With hybrid DFT (HSE06), we obtain for Zn4SSe2Te [I-42m] a computed bandgap of 2.34 eV.

Calculations on Cu2ZnSnS3Se [P1] (-1% uniaxial strain along [010]) with PBEsol+D3 (remark: doubtful: the gap is so narrow that the bands may be crossed or inverted) yield a computed bandgap of 0.05 eV.

Calculations on ZnCd4Se5 [I-4] with HSEsol yield a computed bandgap of 1.46 eV.

Calculations on magnesium tantalate (MgTa2O6) [Imm2] with DFT (LDA) yield a computed bandgap of 2.89 eV. In the lab, MgTa2O6 (P42/mnm) shows a band gap of 4.28 eV (absorption edge in optical transmission).

Calculations on ZrPt2Ge3 [Pm] with HSE03 yield a computed bandgap of 0.00 eV.

With GAM, we obtain for Ca3PF3 [P2_1/m] a computed bandgap of 0.95 eV.

With hybrid DFT (HSE06), we obtain for CsC2O2 [C2/m] (+1.2% [010] uniaxial strain) a computed bandgap of 4.23 eV.

Calculations on In3Y2SbTe6 [Cm] with N12-SX yield a computed bandgap of 0.92 eV.

With DFT-PBEsol, we obtain for Al2W5 [R-3m] a computed bandgap of 0.00 eV.

With hybrid DFT (HSE06), we obtain for MgZnO2 [P-6m2] ((10-10) in-plane biaxial strain of +3%) a computed bandgap of 2.81 eV. Experimentally, MgZnO2 (alloy, P63mc) has a band gap of 4.5 eV (film).

With BEEF-vdW, we obtain for In5Al3As8 [Cm] (remark: doubtful: the gap is so narrow that the bands may be crossed or inverted) a computed bandgap of 0.10 eV.

Calculations on La2AgAuIn2Ga4 [C2] ((001) in-plane biaxial strain of +1.6%) with hybrid DFT (HSE06) yield a computed bandgap of 0.00 eV.

With DD-RSH-CAM, we obtain for HgMg3Te4 [Amm2] a computed bandgap of 2.11 eV.

Calculations on NbCuSn [P6_3/mmc] with HISS yield a computed bandgap of 0.00 eV.

Calculations on TaSn2 [I4/mcm] with sX-LDA yield a computed bandgap of 0.00 eV.

Calculations on CdHgZn2Te4 [P3m1] with GW (G0W0@r2SCAN) yield a computed bandgap of 1.16 eV.